Within DFT-LDA, trigonal SnBiBr [P3m1, no. 156] is found to have a lowest zone-center optical phonon frequency (negative if imaginary) of 39.27 cm^-1.

Within revTPSS, rhombohedral LaBiFe2O6 [R3, no. 146] is found to have a total magnetic moment per atom of 0.00 μB per atom.

Within GGA-PBEsol, cubic Sr2HfFeO6 [Fm-3m, no. 225] (-1.6% biaxial strain in the (001) plane) is found to have a total magnetic moment per atom of 0.20 μB per atom.

As measured, ZnS (P63mc) has an electron mass of 0.28 m_e (experimental value quoted from Madelung's 1992 compilation). Within GGA-PBEsol, wurtzite ZnS [P6_3mc, no. 186] is found to have a CBM effective mass of 0.17 mₑ.

monoclinic Cu3Zn2Al5 [Cm, no. 8] was studied in GGA-PBEsol, where its calculated band gap equals 0.00 eV.

Within GGA-PBEsol, monoclinic CuInW2O8 [C2/c, no. 15] (-1% biaxial strain in the (001) plane) is found to have a maximum first-shell Cu–neighbour separation r_max of 2.262 Å and a strain perpendicular to the (001) plane of 0.811 %.

tetragonal HoAgSe2 [I4_1/amd, no. 141] was studied in RPBE+D3+U (remark: doubtful), where its D(E) averaged from about 0.2 eV below to about 0.2 eV above E_F equals 1.279 states/eV per atom and its near-E_F spin polarization equals -81.89 %.

monoclinic PtNi3Si4 [Pm, no. 6] (-3% uniaxial strain along [010]) was studied in GGA-PBE, where its maximum first-shell Pt–neighbour separation r_max equals 2.800 Å and its mean lateral strain ε_lat equals 1.245 %.

orthorhombic FeCo7 [Cmm2, no. 35] was studied in GGA-PBE, where its cell parameter a equals 4.982 Å, its b equals 8.137 Å, its c lattice constant equals 4.318 Å, its mass per unit volume equals 8.886 g/cm3 and its average nearest-neighbor distance equals 2.472 Å.

Within GGA-PBE, TiVSi2 [Cmmm] is found to have a cell parameter a of 3.473 Å, a b of 4.263 Å, a c lattice constant of 7.461 Å, a mass per unit volume of 4.659 g/cm3 and an average nearest-neighbor distance of 2.523 Å.

Within GGA-PBE, tetragonal HoCoNi8Pb2 [I4_1/amd, no. 141] is found to have an atomic volume of 14.5 Å³/atom.

Within rev-vdW-DF2, SnGe3Te4 [Pm] (-1% biaxial strain in the (001) plane) is found to have a strain energy of 1.622 meV atom⁻¹ and an average in-plane stress (σ_xx + σ_yy)/2 (tensile > 0) of -0.782 GPa.

A two-dimensional structure of GaTe (+3% biaxial strain in its plane) was studied in GGA-PBEsol, where its ionization potential (IP) equals 5.25 eV.

rhombohedral MgGeN2 [R3m, no. 160] was studied in r2SCAN meta-GGA, where its atomic volume equals 11.9 Å³/atom.

Within PET-OMAD-S (machine-learned potential), cubic YB6 [Pm-3m, no. 221] is found to have a lowest zone-center optical phonon frequency (negative if imaginary) of -204.7 cm^-1.

Mg8Pt3Ni3Si2 [R32] was studied in GGA-PBE, where its formation energy from the elements equals -0.49 eV per atom.

Within GGA-PBE, trigonal NiPtSe2 [P-3m1, no. 164] is found to have a mass per unit volume of 9.877 g/cm3, an average nearest-neighbor distance of 2.578 Å, a cell parameter a of 3.859 Å, a c lattice constant of 5.368 Å and an average Ni-site bond length (8 nearest neighbors) of 2.587 Å.

tetragonal ScTaO4 [P-4m2, no. 115] was studied in GW (G₀W₀@PBE), where its calculated band gap equals 3.96 eV.

Within GGA-PBE, orthorhombic Cd4ZnSe2Te3 [Imm2, no. 44] is found to have an atomic volume of 32.4 Å³/atom.

Within GGA-PBE, orthorhombic Ba3ZrTi2O9 [Cmmm, no. 65] (+1.6% uniaxial strain along [100], other dimensions held) is found to have an average nearest-neighbor distance of 2.186 Å, a shortest bond length from O to its first coordination sphere of 1.991 Å and a maximum first-shell O–neighbour separation r_max of 2.142 Å.

Within rVV10, AuVO2 [R-3m] (+2.25% uniaxial strain along [0001]) is found to have a total magnetic moment per atom of 0.25 μB per atom.

Within GGA-PBEsol, AgCuO [Cmme] (+1% uniaxial strain along [001]) is found to have a cell parameter a of 5.922 Å, a mass per unit volume of 7.066 g/cm3, an average nearest-neighbor distance of 1.907 Å, a shortest bond length from Cu to its first coordination sphere of 1.809 Å, a maximum first-shell Cu–neighbour separation r_max of 1.809 Å and a mean lateral strain ε_lat of -0.356 %.

rhombohedral CsKF2 [R-3m, no. 166] was studied in GGA-PBE (remark: doubtful), where its harmonic average of the effective mass of holes over crystal directions equals 3.717 mₑ.

Experiment gives NiGa (Pm-3m) a volume of 12.09 Å³/atom (diffraction). B2 NiGa [Pm-3m] was studied in DFT-LDA, where its atomic volume equals 11.5 Å³/atom.

trigonal NaLiSO [P3m1, no. 156] was studied in LAK, where its atomic volume equals 16.3 Å³/atom.

trigonal Cd2ZnS2Se [P3m1, no. 156] (+2.25% biaxial strain in the (0001) plane, other dimensions held) was studied in GGA-PBE, where its calculated lowest direct band-gap energy E_dir equals 0.707 eV.

Within GGA-PBEsol, orthorhombic Sr2HfTiO6 [Pmm2, no. 25] (-1.2% biaxial strain in the (001) plane) is found to have an atomic volume of 12.7 Å³/atom.

hexagonal NbWSe4 [P-6m2, no. 187] (-4.5% uniaxial strain along [1-100], other dimensions held) was studied in r²SCAN+rVV10, where its D(E) averaged from about 0.2 eV below to about 0.2 eV above E_F equals 0.443 states/eV per atom, its strain energy equals 25.33 meV atom⁻¹ and its uniaxial stress (tension positive) equals -8.641 GPa.

cubic Na2S [Fm-3m, no. 225] (at 4 GPa) was studied in GW (G₀W₀@PBE), where its calculated lowest direct band-gap energy E_dir equals 4.704 eV.

Within PET-OMat-S (machine-learned potential), InGaTeSe [P2/m] (at 1 GPa) is found to have an atomic volume of 25.9 Å³/atom.

AuMn [Pm-3m] was studied in GGA-PBE (remark: not the ground state), where its atomic volume equals 16.7 Å³/atom.

tetragonal BaCaHf2O6 [P4/mmm, no. 123] was studied in GGA-PBE, where its CBM effective mass equals 0.47 mₑ.